First-principles data

With r²SCAN, we obtain for Mo2P3F3 in Cmmm a lattice constant a of 8.615 Å, a lattice constant b of 9.359 Å, a lattice constant c of 4.014 Å, a density of 3.508 g/cm³, a mean distance to the nearest neighbour of 2.132 Å and a shortest distance from Mo to its first shell of neighbours of 2.017 Å.
Calculations on GaFe2O4 in Imma (under biaxial strain of +2.4% in the (001) plane) with GGA-PBE yield a lattice constant a of 5.973 Å, a lattice constant b of 6.175 Å, a lattice constant c of 8.278 Å, a density of 5.339 g/cm³, a mean distance to the nearest neighbour of 1.964 Å and a shortest distance from O to its first shell of neighbours of 1.918 Å.
With GGA-PBEsol, we obtain for Zn3Cd3Mg2O8 in P3m1 (uniaxial [0001] strain of -2.4%) a lattice constant a of 3.387 Å, a lattice constant c of 21.51 Å, a density of 5.516 g/cm³, a mean distance to the nearest neighbour of 1.999 Å, a shortest distance from Zn to its first shell of neighbours of 1.946 Å and a longest distance from Zn to its first shell of neighbours of 2.022 Å.
Measurements on unstrained CuAu (P4/mmm) find a = 2.8, c = 3.67 Å (X-ray diffraction). With GGA-PBE, we obtain for CuAu I (under biaxial strain of +1% in the (001) plane) (remark: doubtful: the k-mesh, or the interpolation on it, may be too coarse) a lattice constant a of 2.929 Å, a lattice constant c of 3.514 Å, a longest distance from Cu to its first shell of neighbours of 2.929 Å and a strain normal to the (001) plane of -1.463 %.
With r2SCAN+D3(BJ), we obtain for TiPtS4 in P2/m a lattice constant a of 5.641 Å, a lattice constant b of 3.485 Å, a lattice constant c of 5.829 Å, a density of 5.381 g/cm³, a mean distance to the nearest neighbour of 2.403 Å and a β of the conventional cell of 91.40 °.
When unstrained NiSb (P63/mmc) is measured, the density is 8.75 g/cm³ (300 K). When unstrained NiSb (breithauptite, P63/mmc) is measured, a = 3.946, c = 5.148 Å. Calculations on hexagonal NiSb (under biaxial strain of -2% in the (0001) plane) with r²SCAN yield a lattice constant a of 3.847 Å, a lattice constant c of 5.221 Å, a density of 8.954 g/cm³, a mean distance to the nearest neighbour of 2.576 Å, a shortest distance from Ni to its first shell of neighbours of 2.576 Å and a longest distance from Ni to its first shell of neighbours of 2.611 Å.
Calculations on ZnMgO2 in R3m (under biaxial strain of +1.2% in the (0001) plane) with r²SCAN yield a lattice constant a of 3.266 Å, a lattice constant c of 15.57 Å, a density of 4.213 g/cm³, a mean distance to the nearest neighbour of 1.975 Å, a shortest distance from Zn to its first shell of neighbours of 1.974 Å and a longest distance from Zn to its first shell of neighbours of 1.994 Å.
With GGA-PBEsol, we obtain for Ti2CN in R-3m (uniaxial [0001] strain of -0.8%) a lattice constant a of 3.012 Å, a lattice constant c of 29.23 Å, a density of 5.283 g/cm³, a mean distance to the nearest neighbour of 2.111 Å, a shortest distance from Ti to its first shell of neighbours of 2.105 Å and a longest distance from Ti to its first shell of neighbours of 2.141 Å.
As measured, CrSe2 (P-3m1) has a = 3.399, c = 5.915 Å (octahedral coordination). Calculations on 1T-CrSe2 with rev-vdW-DF2 yield a lattice constant a of 3.486 Å, a lattice constant c of 5.640 Å, a density of 5.873 g/cm³, a mean distance to the nearest neighbour of 2.479 Å and a shortest distance from Cr to another atom of 2.479 Å.
Calculations on MoAsI in P-6m2 (under 1.5 GPa pressure) with rev-vdW-DF2 yield a lattice constant a of 3.383 Å, a lattice constant c of 12.79 Å, a density of 7.798 g/cm³, a mean distance to the nearest neighbour of 2.674 Å and a mean distance from the As site to its 3 nearest neighbours of 2.555 Å.
With GGA-PBE, we obtain for GeSi4C4Sn in R3m (+0.8% biaxial strain in the (0001) plane) a lattice constant a of 3.323 Å, a lattice constant c of 42.40 Å, a density of 4.323 g/cm³, a mean distance to the nearest neighbour of 1.972 Å, a shortest distance from Si to its first shell of neighbours of 1.849 Å and a longest distance from Si to its first shell of neighbours of 2.007 Å.
With PBE+D3(BJ), we obtain for ScLuO2Br2 in P4mm a lattice constant a of 3.669 Å, a lattice constant c of 8.273 Å, a density of 6.140 g/cm³ and a mean distance to the nearest neighbour of 2.431 Å.